Computed values

When MnP-type NiSi [Pnma] is calculated with revPBE+D3, the mean atomic volume is 11.6 A^3/atom. Experiment gives it a volume of 12.10 Å³/atom (diffraction).